Simulation summary

compound	symmetry	case	functional	remark	largest atomic spin magnetic moment [Bohr magnetons]	expt.
CoCl₂	P3̄m1	two-dimensional crystal, layer count 2	LDA (VWN)+U	-	2.664	-
Cr2F5	C2/c	-	DFT-r2SCAN	-	3.041	ordered moment 3.59 μB (for Cr, 2 K, neutron powder diffraction)
alpha-MnSO₄	-	-	DFT (LDA)	-	4.315	ordered moment 4.8 μB (for Mn, at 4.2 K, by neutron diffraction, on a polycrystal)
H₂CrO₂	Cmc2₁	-	LDA+U	not the ground state	3.737	-